Calculated properties

Within r2SCAN+D3(BJ), rhombohedral Cu2TeBr6 (R-3) (-2.4% uniaxial strain along [1-100]) is found to have an average volume per atom of 27.7 Å3/atom. Within PET-MAD-S 1.6 (machine-learned potential), monoclinic FeAsSe (P21/c) is found to have an average volume per atom of 15.7 Å3/atom. Measurements on LaInO3 (Pnma) find a volume of 13.97 Å³/atom (295 K, diffraction). hexagonal LaInO3 (P63/mmc) was studied in HSE06, where its average volume per atom equals 15.6 Å3/atom. Within PBEsol, monoclinic InB3N4 (Cm) is found to have an average volume per atom of 8.6 Å3/atom. Within LAK, InAl3P2Sb2 (P-4m2) (on the lattice of InGa3P2Sb2) is found to have a calculated band-gap energy of 1.53 eV. Within PBEsol, Sr4CaTe5 (I4/mmm) is found to have a lowest q = 0 optical phonon frequency ν_opt (minus sign if imaginary) of 30.54 cm⁻¹, an average high-frequency dielectric constant of 6.336, an isotropic average of the lattice thermal conductivity tensor at 300 K of 6.501 W/m·K, a phonon thermal conductivity perpendicular to the c-axis at 300 K of 7.300 W/m·K, a directionally averaged lattice thermal conductivity at 300 K without isotope scattering of 6.661 W/m·K and a n∞ (orientational average) of 2.517. Within r²SCAN, monoclinic Fr3At2IBr3Cl3 (Cm) is found to have a density of 5.298 g/cm³, an avg. NN distance rNN of 2.933 Å, an a of 17.68 Å, a b-axis length of 6.607 Å, a lattice constant c of 8.766 Å and an angle β between the conventional lattice vectors a and c of 107.0 deg. wurtzite-stannite Cu2ZnSiS4 (+1.5% uniaxial strain along [001]) was studied in r²SCAN, where its total energy per atom referenced to zero strain equals 1.866 meV per atom and its uniaxial stress (tension positive) equals 2.229 GPa. As4Se3 (R-3m) (at 4.5 GPa) was studied in LDA, where its lowest q = 0 optical phonon frequency ν_opt (minus sign if imaginary) equals 60.87 cm⁻¹. tetragonal Pt2RhAl (P4/mmm) was studied in HSE06, where its ΔHf equals -0.78 eV/atom. Within r²SCAN, monoclinic TaPt5 (C2/m) is found to have a shortest center-to-vertex distance in the Pt coordination polyhedron of 2.724 Å and a maximum first-shell bond length around platinum of 2.899 Å. Within r2SCAN+rVV10+SOC, tetragonal SnGe3Pb6 (I-4m2) is found to have an average volume per atom of 34.5 Å3/atom. tetragonal HfTiPd (P4/nmm) was studied in vdW-DF3-opt2, where its average volume per atom equals 17.4 Å3/atom. triclinic CsZnInBr5Cl (P1) was studied in HSE06, where its frequency of the highest optical mode at Γ in the computed cell equals 237.0 cm⁻¹ and its enthalpy of mixing ΔH_mix from the P312 end members CsZnInCl6 and CsZnInBr6 equals 0.251 meV per atom. Within PBEsol, trigonal MgCd2ZnSe4 (P3m1) is found to have an electron effective mass m* of 0.09 m₀. Within r²SCAN, tetragonal CaS2 (I4/mcm) is found to have an average volume per atom of 21.0 Å3/atom.